{"compound": "Y4C5", "space_group": "Pbam", "system": "r2SCAN structure, axes c < a < b", "method": "HSE06", "vF (Fermi-surface average) [×10⁵ m/s]": 5.72}
{"compound": "AlH2I_ad → AlH2_ad + I_ad on Al-terminated γ-TiAl (110)", "method": "rev-vdW-DF2", "remark": "this method missed its lab check; a bond is so stretched that an adsorbate may be little more than its pieces", "ETS − EIS, with the adsorbed reactant as initial state [eV]": 0.40}
{"compound": "amorphous In-Ga-Zn oxide (In:Ga:Zn = 4:1:1)", "system": "O atom (neighbours Zn at 1.91 Å (which has 4 O), In at 2.17 Å (6 O), In at 2.21 Å (6 O), In at 2.23 Å (6 O); 2.35 Å from the defect) at interstitial H (charge 0; as H on metal; nearest metals Zn at 2.0 Å, In at 2.2 Å, Zn at 2.6 Å, In at 2.8 Å and In at 3.1 Å)", "method": "r2SCAN", "remark": "a learned potential made the glass; the structure isn't a minimum in HSE06; this form is never the stable one in HSE06", "s-like net spin within the atom's PAW radius [electrons]": 0.003, "p-projected spin density integrated over the atomic PAW sphere [electrons]": 0.066}
{"compound": "wurtzite-type GaN with calcium substituted on 8.33% and zirconium on 8.33% of the cation sites", "system": "(0001) film, 0% biaxial strain, one Ga40Ca4Zr4N48 SQS", "method": "r2SCAN", "remark": "not checked against measurements", "piezoelectrically stiffened longitudinal sound velocity along the c axis [km s⁻¹]": 7.32}
{"compound": "amorphous indium zinc oxide with an atomic In:Zn ratio of 1:1", "system": "O atom (of those within 4 Å) whose 1s level changes most at an O vacancy (charge +2)", "method": "r2SCAN", "remark": "such values missed their lab check; a learned potential made the glass; some sites aren't minima in HSE06; some sites include a lasting rearrangement of the glass", "site-averaged magnitude of C_Q for ¹⁷O (16 sites) [MHz]": 2.98, "smallest absolute ¹⁷O quadrupole coupling constant C_Q among 16 sites [MHz]": 1.44, "highest absolute value of C_Q(¹⁷O) across 16 sites [MHz]": 6.47, "1σ variation over 16 sites in the unsigned ¹⁷O NMR quadrupolar coupling C_Q [MHz]": 1.30, "mean absolute nuclear quadrupole coupling constant C_Q of oxygen-17 across the 6 sites bonded to 2 indium and 2 zinc neighbours [MHz]": 2.59, "mean absolute nuclear quadrupole coupling constant C_Q of oxygen-17 across the 4 sites bonded to 3 indium and 1 zinc neighbours [MHz]": 2.13}
{"compound": "amorphous Al2O3 surface with an OH density of 7.2 nm⁻²", "system": "reaction O-H* + Hf(NMe2)4 → O-Hf(NMe2)3* + HNMe2 (Hf(NMe2)4 = tetrakis(dimethylamido)hafnium) at a full inhibitor layer of ethanol (bound by EtOH + OH* → C2H5O* + H2O; 5.4 per nm²), less one molecule per cell,, 1.11 nm² supercell", "method": "HSE06-D3(BJ)//r2SCAN+rVV10", "remark": "not checked against measurements; from a constrained structure, not a true saddle; one patch of a glass that a learned potential made; the slab has a lower form", "ETS relative to the separated reactants [eV]": 0.67, "energy barrier with respect to the adsorbed state [eV]": 1.61}
{"compound": "amorphous indium zinc oxide with an atomic In:Zn ratio of 1:2", "system": "O atom (neighbours Zn at 1.96 Å (which has 4 O), Zn at 1.97 Å (4 O), Zn at 2.01 Å (4 O), Zn at 2.02 Å (4 O); 2.6 Å from the defect) at interstitial H (charge 0; as H on metal; nearest metals Zn at 1.7 Å, In at 2.4 Å, Zn at 2.8 Å, In at 2.9 Å and Zn at 3.1 Å)", "method": "r2SCAN", "remark": "a learned potential made the glass; the structure isn't a minimum in HSE06; this form is never the stable one in HSE06", "oxygen-17 isotropic hyperfine coupling (HFC) [MHz]": -24.6, "principal ¹⁷O hyperfine coupling constant of smallest magnitude [MHz]": -8.2, "principal value of A(¹⁷O) with the second-largest magnitude [MHz]": -8.4, "¹⁷O hyperfine coupling Azz (largest-magnitude principal value) [MHz]": -57.2}
{"compound": "bare NiSi(010), in the setting Pnma, whose b is the shortest axis", "system": "Mo atom (bonded to O and 4 Cl, and to Si and Ni of the surface) of intact adsorbed MoOCl4, coverage 0.89 per nm²", "method": "RPBE ΔSCF on r2SCAN+rVV10 geometries", "remark": "its lab check passed, but had no case like this; the thin slab distorts; the surface is metastable, as it has a lower form; its calibration, in a metal, may not carry over; at best metastable, as a reacted form is lower; less sure for a transition metal in a compound", "Mo 3d5/2 binding energy (referenced to the Fermi level, calibrated to one measured line) [eV]": 228.80}
{"compound": "an isolated pair of neutral Ne and W atoms", "system": "lowest electronic state found, classical scattering by the repulsive part of the potential, by centre-of-mass energy", "method": "scalar-relativistic PBE0", "remark": "not checked against measurements", "momentum-transfer cross section at 100 eV [Å²]": 3.29, "momentum-transfer cross section at 300 eV [Å²]": 1.95, "momentum-transfer cross section at 1000 eV [Å²]": 1.03, "momentum-transfer cross section at 3000 eV [Å²]": 0.514}
{"compound": "orthorhombic lanthanum tritelluride", "space_group": "Cmcm, No. 63", "system": "relaxed using the r2SCAN functional, a the shortest axis and b the longest", "method": "r2SCAN + spin-orbit coupling + Boltzmann transport with a constant mean free path", "remark": "not checked against measurements; without dispersion, so weakly bound layers or chains may lie too far apart", "three-axis-averaged transverse orbital Δρ/ρ(0) at Bℓ = 100 T nm (ℓ the mean free path) [%]": 1.3, "three-axis-averaged transverse orbital Δρ/ρ(0) at Bℓ = 1000 T nm (ℓ the mean free path) [%]": 77, "orbital Δρ/ρ (B ∥ I, three-axis average, Bℓ = 100 T nm) [%]": 0.62, "orbital Δρ/ρ (B ∥ I, three-axis average, Bℓ = 1000 T nm) [%]": 16}
{"compound": "La2Zn5Sn", "space_group": "Cmcm", "system": "axes a < c < b", "method": "r2SCAN", "a-axis length [Å]": 4.541, "lattice parameter b [Å]": 16.722, "c-axis lattice parameter [Å]": 9.101, "experiment": "a = 4.551, b = 16.753, c = 9.134 Å (200 K, diffraction, on the paper's own axes)"}
{"compound": "a-Si3N4 with 4.3 NH2/nm² and 4.3 NH/nm²", "system": "reaction N-H* + Hf(NEtMe)4 → N-Hf(NEtMe)3* + HNEtMe (Hf(NEtMe)4 = tetrakis(ethylmethylamido)hafnium) at a full inhibitor layer of acetic acid (bound by AcOH + NH2* → C2H3O2* + NH3; 4.3 per nm²), 1.16 nm² supercell", "method": "r2SCAN+rVV10", "remark": "one patch of a glass that a learned potential made; the slab has a lower form", "shorter of the two H-N distances involved in the reaction at the transition state [Å]": 1.04, "transition-state H-N distance of the reacting pairs, longer of the two [Å]": 2.10, "shorter of the two Hf-N distances involved in the reaction at the transition state [Å]": 2.22, "transition-state Hf-N distance of the reacting pairs, longer of the two [Å]": 3.39}
{"compound": "monoclinic zirconium(IV) oxide", "space_group": "P21/c, No. 14", "system": "N at an interstitial site (N_i), charge 0, spin 1/2, about C1 symmetry, nucleus: N with 1 O at 1.38 Å and 3 Zr at 2.20 to 2.74 Å, part of the defect and with the most spin", "method": "HSE06", "remark": "this charge is never the stable one", "a_iso(¹⁴N) [MHz]": 24.0, "¹⁴N anisotropic hyperfine constant b (A∥ = a + 2b) [MHz]": 37.1, "¹⁴N quadrupole coupling constant e²qQ/h [MHz]": -5.94, "asymmetry parameter η": 0.65, "N↑ − N↓ in the atom's Voronoi cell [electrons]": 0.697, "spin-up minus spin-down s occupation in the atom's PAW sphere [electrons]": 0.017}
{"compound": "amorphous In-W oxide (In:W = 14:1)", "method": "DD-PBE0", "remark": "a learned potential made the glass; not checked against measurements; larger cells give narrower gaps", "computed electronic band gap, tail states included [eV]": 2.80}
{"compound": "bare W(110)", "system": "tricarbonyl(cycloheptatriene)molybdenum adsorbed on a full inhibitor layer of acetic acid (bound by AcOH → C2H3O2* + ½ H2; 7.4 per nm²), 1.48 nm² cell", "method": "optB88-vdW//r2SCAN+rVV10", "remark": "not checked against measurements", "ΔE_ads for the molecularly adsorbed state (negative = stable) [eV]": -0.78}
{"compound": "2H-WS2", "space_group": "P63/mmc", "system": "Cr on W's site", "method": "r2SCAN+rVV10 with HSE06 band edges", "remark": "less sure for a partly filled d or f shell; this method missed its lab check", "acceptor level (0/-) above Ev [eV]": 1.15, "acceptor level (0/-) below Ec [eV]": 0.43}